The reaction Ir(hfac)* → Ir(hfac)(g) at the added Ir atom (originally bonded to 3 Ir) on Ir(111) with an adatom (1.59 nm² cell) was studied in r2SCAN+rVV10 (remark: not checked against measurements), where its desorption energy of the etch product equals 5.53 eV. An O atom (bonded to 1 In and 2 Ga; 2.62 Å from the defect) at an O vacancy holding one H (charge -1; as H on metal; the missing O was bonded to 2 In and 1 Ga; nearest metals In at 1.4 Å, In at 1.8 Å, Ga at 2.3 Å, Zn at 3.4 Å and Zn at 3.4 Å) in amorphous In-Ga-Zn oxide (In:Ga:Zn = 1:3:2) was studied in r²SCAN (remark: such values missed their lab check; a learned potential made the glass; metals trap two of the electrons, and in HSE06 such forms are almost never as stable as charge +1), where its quadrupole coupling C_Q of ¹⁷O equals -6.18 MHz and its field-gradient asymmetry η equals 0.84. gaseous Hf(MeCp)2(OMe) (name: methoxobis(methylcyclopentadienyl)hafnium) was studied in ωB97X-D3(BJ), where its highest Hirshfeld spin population on one methylcyclopentadienyl ligand equals 0.14 and its Hirshfeld spin population on the methoxo ligand equals 0.01. alpha-quartz SiO2 [P3221] was studied in rev-vdW-DF2, where its volume equals 13 Å³/atom. When it is measured, the volume is 12.56 Å³/atom (298 K, diffraction).